* In, (10-11) film, about 12 Å thick: r2SCAN+rVV10 (remark: doubtful: the k-mesh, or the interpolation on it, may be too coarse) density of states within about 0.2 eV of the Fermi level 0.586 states/eV per atom
* ordered Zn₀.₅Cd₀.₅O in P4/mmm: DFT (PBE) (remark: doubtful) density of states within about 0.2 eV of the Fermi level 0.043 states/eV per atom
* ordered Mg₀.₂₅Zn₀.₇₅O (010) surface in Amm2, 7.8 Å film: DFT (PBEsol) surface energy 2.80 J/m²
* AlSc₂N₃ in P4/mmm, point defect O_N (next to 2 Al and 4 Sc), 1 in 24: DFT (r2SCAN) lattice constant a 3.096 Å, lattice constant c 13.12 Å, mean distance from the doped site to its 6 nearest neighbours 2.239 Å, change in volume per atom -0.071 %
* InBNSb (112̄0) surface in R3m, 9.0 Å film: DFT (r2SCAN) work function 4.50 eV
* silicon dioxide (100) surface in Pna2₁, 5.1 Å film: DFT (PBEsol) computed band gap 5.65 eV [measured: bulk SiO2 (amorphous, fused silica): band gap 9.0 eV (298 K)]
* TiZrSeS₂O₃, 2D slab: DFT (PBEsol) electron affinity 4.55 eV
* Ba-122 (Ba-122), (101)-oriented surface, 7.6 Å film: DFT (r2SCAN) (remark: doubtful) work function 3.18 eV [measured: BaFe2As2 (122-type iron arsenide, I4/mmm): work function 1.8 eV ((001) face, photoemission spectroscopy)]
* NiAs-type scandium monotelluride in P6₃/mmc, under +1% of biaxial strain in the (0001) plane: DFT (r2SCAN) density of states within about 0.4 eV of the Fermi level 0.683 states/eV per atom
* Pb3S2Se in I4/mmm: DFT (PBE) volume 28.1 Å³ per atom
* ordered ZnS₀.₅Se₀.₅ in P3m1: Stillinger-Weber (force field) volume 21.4 Å³ per atom
* willemite-II trisilicon tetranitride in I4̄3d, point defect B_Si, 1 in 12: DFT (r2SCAN) net spin moment of the cell 0.999 μB, largest spin moment on one atom 0.083 μB
* tetragonal perovskite strontium hafnium oxide (100) surface, 11.4 Å film: DFT (PBEsol) mean distance to the nearest neighbour 2.114 Å, distance between the film's outermost nuclei 10.48 Å, shortest distance between two atoms 1.932 Å
* ordered Sn₀.₅Ge₀.₂₅Si₀.₂₅O₂ in P2, neutral point defect v_Sn (site 1 of 2), 48-atom cell: DFT (PBE) net spin moment of the cell 4 μB, largest spin moment on one atom 0.548 μB
* cadmium monoantimonide (001) surface in Pbca, 8.7 Å film: DFT (PBE) electron affinity 3.76 eV
* ordered GaP₀.₂As₀.₄Sb₀.₄ (112̄0) surface in R3m, 8.2 Å film: HSE03 computed band gap 1.33 eV